Simulation summary

ordered Co₄Si₀.₅Ge₀.₅ (space group P4/m, no. 83) by PET-OMat-S (machine-learned potential) → transverse speed of sound in a polycrystal 3.025 km/s, elastic Debye temperature 453.2 K
Li2 S5 Sr2 Th1 (space group C2/m, no. 12) by GGA-PBEsol → electron effective mass 0.55 electron masses
C2 N3 Ta2 Ti3 (space group P3m1, no. 156) by r²SCAN → density 9.007 g/cm³, mean distance to the nearest neighbour 2.188 Å, lattice constant a 2.963 Å, lattice constant c 13.86 Å, mean distance from the Ti site to its 6 nearest neighbours 2.190 Å
SrRuTeO6 (space group P312), at 10 GPa by HSE → volume 12.9 Å³ per atom
ordered GaP₀.₈As₀.₂ (space group R3m, no. 160) by r2SCAN+SOC → volume 20.7 Å³ per atom
Pd1 V3 (space group Cmmm, no. 65) by GGA-PBEsol → density of states within about 0.2 eV of the Fermi level 1.082 states/eV per atom, mean Fermi velocity 2.989 10⁵ m/s, shear modulus (Hill average) 50.75 GPa, Young's modulus (Hill average) 140.8 GPa, Drude plasma energy (mean over directions) 5.153 eV, resistivity times mean free path, ρλ (mean over directions) 7.240 10⁻¹⁶ Ω m²
As8 Ga9 N1 (space group P31m, no. 157) by r²SCAN → lowest optical phonon at the zone centre (negative if imaginary) 59.05 cm⁻¹
IrSnSe4 (space group C2/m), +1.6% biaxial strain in the (100) plane by vdW-DF3-opt2 → density of states within about 0.2 eV of the Fermi level 0.667 states/eV per atom
As2 B1 Ga1 (space group P3m1, no. 156) by HSE03 → calculated smallest direct gap 0.734 eV
Ta2CAs (space group R3m) by TPSS → density of states within about 0.2 eV of the Fermi level 0.450 states/eV per atom, mean Fermi velocity 5.798 10⁵ m/s
La2 Sc1 Zn3 (space group P4/mmm, no. 123) by GGA-PBEsol → calculated band gap 0.00 eV
hexagonal close-packed Ba by GGA-PBEsol → volume 57.8 Å³ per atom; vs measured: Ba (Im-3m): volume 63.44 Å³/atom (300 K, diffraction)
Al1 B4 Mo1 (space group P6/mmm, no. 191) by GGA-PBEsol → bulk modulus 240 GPa
Au3 Sn4 (space group C2/m, no. 12) by SevenNet-l3i5 (machine-learned potential) → volume 24.8 Å³ per atom
Al1 P1 S4 (space group I-4, no. 82), (001) plane strained biaxially by +1.5%, remaining dimensions unchanged by PET-OMat-S (machine-learned potential) → energy relative to the unstrained cell 1.253 meV/atom, mean in-plane stress, positive in tension 0.547 GPa
RbO2Cl (space group Cmcm), on the lattice of CsO2Cl by HSE → calculated band gap 4.30 eV
H1 K1 Sn1 (space group Ama2, no. 40), (001) plane strained biaxially by -2% by HSE → lowest optical phonon at the zone centre (negative if imaginary) -39.68 cm⁻¹
Cl6 Hg1 Pt1 (space group C2/m, no. 12), -3% [001] uniaxial strain by MACE-MPA-0+D3(BJ) (machine-learned potential) → volume 24.7 Å³ per atom
PbSe2 (space group Pnnm) by TASK → calculated smallest direct gap 1.160 eV
Ge1 Si2 (space group C2/m, no. 12) by GGA-PBEsol (remark: without LO-TO splitting) → highest zone-center phonon 499 cm⁻¹
Cd2 Te3 Zn1 (space group Cmc2₁, no. 36) by GGA-PBEsol (remark: doubtful) → mean electronic relative permittivity 8.735, mean lattice thermal conductivity at 300 K 3.738 W/(m K), mean lattice thermal conductivity at 300 K with a single isotope of each element 3.787 W/(m K), long-wavelength refractive index (mean over directions) 2.955
Mg1 O4 Se1 (space group I-4, no. 82), (001) plane strained biaxially by -0.75% by MS0 → volume 18.4 Å³ per atom
Co1 Cs2 F6 (space group Fm-3m, no. 225) by r²SCAN (remark: doubtful: the run may have ended in a false, metastable or unconverged electronic or spin state) → formation energy -2.52 eV per atom
Pd2 Sc3 Si1 Zn3 (space group P-62m, no. 189) by HSE → lowest optical phonon at the zone centre (negative if imaginary) 105.8 cm⁻¹
RbKPdBr4 (space group Pmmm) by r²SCAN → volume 35.9 Å³ per atom
Co1 Ga1 Sn1 (space group F-43m, no. 216) by MS-B86bl → volume 16.9 Å³ per atom
L10 CoPt (space group P4/mmm, no. 123), +1.2% [110] uniaxial strain by PBEsol+DMFT → largest lasting moment of a d shell in the paramagnet 1.406 μB, largest instantaneous moment of a d shell 1.849 μB, mass enhancement of the quasiparticles 3.269
CaHfGeO5 (space group C2/c) by MACE-MPA-0 (machine-learned potential) (remark: without LO-TO splitting) → highest zone-center phonon 831 cm⁻¹
Ga1 Mg2 Ru1 (space group P6₃/mmc, no. 194) by GGA-PBEsol → formation energy -0.17 eV per atom
Lu2Se3 (space group R-3c) by HSE → volume 27.4 Å³ per atom
Ba1 Mg1 Te2 (space group R-3m, no. 166) by GGA-PBEsol → elastic Debye temperature 194.2 K
Pb1 Se3 Te1 Zn3 (space group P3m1, no. 156) by BEEF-vdW → formation energy -0.53 eV per atom